DFT results

MnAg₃Br₂F₆ (C2/m, monoclinic); r2SCAN+U; V/N: 17 Å3/atom
Ca₂Sr₄Ba₃ (C2/m, monoclinic); r2SCAN; orbital-resolved DOS at E_F for Ba 5d (eV⁻¹ per Ba atom): 0.91; orbital-resolved DOS at E_F for Sr 4d (eV⁻¹ per Sr atom): 0.65; orbital-resolved DOS at E_F for Ca 3d (eV⁻¹ per Ca atom): 0.39
CoHf₂As₂ (P6₃/mmc, hexagonal); r2SCAN; reflectance at 450 nm: 51 %; reflectance at 550 nm: 52 %; reflectance at 633 nm: 57 %; reflectance at 650 nm: 57 %
cubic perovskite SnCsCl₃; r2SCAN+rVV10; calculated direct gap E_g^dir: 0.81 eV; calculated band gap including spin-orbit coupling: 0.46 eV; vs expt.: band gap = 2.83 eV (cubic perovskite, powder, 300 K, UV-visible diffuse reflectance)
RbOH (P2₁/m, monoclinic); r2SCAN; rubidium 4p occupation number per atom: 6.0; mean energy of the filled rubidium 4p states measured from the valence band edge: -9.33 eV; oxygen 2p occupation number per atom: 5.2; mean energy of the filled oxygen 2p states measured from the valence band edge: -1.30 eV; hydrogen 1s occupation number per atom: 0.3; mean energy of the filled hydrogen 1s states measured from the valence band edge: -4.19 eV
Mg₂YCa₂ (Cmmm, orthorhombic); r2SCAN; minimum yttrium–magnesium bond distance d_min: 3.29 Å; minimum calcium–magnesium bond distance d_min: 3.42 Å
LaPd2Ga4 (Pnma); r2SCAN; ρλ along the worst axis: 30.4 ×10⁻¹⁶ Ω m²
GdCeCl₃ (C2/m, monoclinic); HSE06; calculated direct gap E_g^dir: 1.10 eV
InPd₄Ca (F4̄3m, cubic); r2SCAN; position of the reflectivity dip: 610 nm; reflectivity at the dip: 61 %
C₁₄H₁₂Br₂CoO₆ (C2/c, monoclinic); r2SCAN+rVV10; minimum hydrogen–oxygen bond distance d_min: 0.98 Å; minimum hydrogen–carbon bond distance d_min: 1.08 Å; minimum carbon–oxygen bond distance d_min: 1.25 Å; minimum C–C interatomic distance: 1.37 Å; minimum carbon–bromine bond distance d_min: 1.90 Å; minimum cobalt–oxygen bond distance d_min: 2.01 Å
Zn₂Sr₅Ba₄ (P2/m, monoclinic); r2SCAN; g(E_F): 0.69 per eV per atom
Lu2Te4O11 (C2/c); r2SCAN; compression modulus: 66 GPa
Al₆Cu₃Rh (Pnnm, orthorhombic); r2SCAN; electric field gradient V_zz at Rh: 2.23 ×10²¹ V/m²; EFG asymmetry (Rh): 0.08
CsLiBaI4 (P21/m); r2SCAN+rVV10; mean Cs Bader volume: 41.5 Å³; mean Li Bader volume: 3.8 Å³; mean Ba Bader volume: 29.5 Å³; mean I Bader volume: 55.7 Å³
Al₃Zr₅Hf (P6₃/mcm, hexagonal); r2SCAN; Drude plasma frequency: 3.56 eV; rms band velocity at the Fermi level: 3.55 ×10⁵ m/s; ρ_0λ product: 14.4 ×10⁻¹⁶ Ω m²; ω_p,min: 3.06 eV; Drude plasma energy (maximum over directions): 4.39 eV; best-axis ρλ: 9.82 ×10⁻¹⁶ Ω m²
KEr2Cu3Se5 (Cmcm); r2SCAN; C44: 26.4 GPa; C55: 27.7 GPa; C66: 31.5 GPa
SnAuSc₂ (P2₁/m, monoclinic); r2SCAN; C46: -4.7 GPa
HfTiPdCu (P4mm); r2SCAN; compression modulus: 148 GPa
GdOBr (P4/nmm, tetragonal); r2SCAN+rVV10; C11: 148 GPa; C12: 40.2 GPa; C13: 24.3 GPa; C33: 24.9 GPa; C44: 23.8 GPa; C66: 56.0 GPa
Sc₅SeS₅ (C2/m, monoclinic); r2SCAN; orbital-resolved DOS at E_F for Sc 3d (eV⁻¹ per Sc atom): 0.70; orbital-resolved DOS at E_F for Se 4p (eV⁻¹ per Se atom): 0.063; orbital-resolved DOS at E_F for S 3p (eV⁻¹ per S atom): 0.050
Mn5Pt6Al (Cmmm); r2SCAN; ρλ along the worst axis: 25.3 ×10⁻¹⁶ Ω m²
Rb2KNpSe4 (P2/m); r2SCAN+rVV10 shifted to the HSE06 gap; calculated blueshift of the absorption onset from the bandgap: 0.25 eV; E_onset (direct absorption, α = 10/μm): 1.31 eV; α_dir(589 nm): 8.1 per μm; ideal PCE at 0.5 μm absorber thickness (direct transitions only): 22.4 %
SrMg9Al3 (C2/m); r2SCAN; electric field gradient V_zz at Sr: -1.67 ×10²¹ V/m²; EFG asymmetry (Sr): 0.16; size of the Sr NMR quadrupolar coupling C_Q: 12.3 MHz; max. NQR freq. (Sr): 2.05 MHz
Sn₂Au (Pnnm, orthorhombic); r2SCAN; orbital-resolved DOS at E_F for Au 5d (eV⁻¹ per Au atom): 0.044; orbital-resolved DOS at E_F for Sn 5s (eV⁻¹ per Sn atom): 0.044; orbital-resolved DOS at E_F for Sn 5p (eV⁻¹ per Sn atom): 0.37